Simulation summary

| compound | symmetry | case | method | average volume per atom [Å³/atom] | experimental value |
|---|---|---|---|---|---|
| GeO4Zn2 | R-3 | uniaxial [0001] strain of -1% | r2SCAN+D3(BJ) | 13.1 | unstrained GeO4Zn2 (R-3): volume 13.41 Å³/atom (diffraction) |
| Cu4STe5Zr2 | Cm | +1.5% (001) biaxial strain | PET-OMAD-S (machine-learned potential) | 23.8 | - |